Computed values

DFT (PBEsol) run on hcp Cd [P63/mmc, No. 194], under 4 GPa pressure (remark: doubtful: the cell's symmetry or starting geometry may have kept it from a lower structure) finished: mean atomic volume = 19.6 Å^3/atom; vs measured: Cd (P63/mmc) at ambient pressure: volume = 21.59 Å³/atom (diffraction)
DFT-LDA run on alpha-GeTe [R3m, No. 160], ε_biax = +2% in the (11-20) plane finished: mean atomic volume = 27.2 Å^3/atom; vs measured: unstrained GeTe (Fm-3m): volume = 27.27 Å³/atom (diffraction)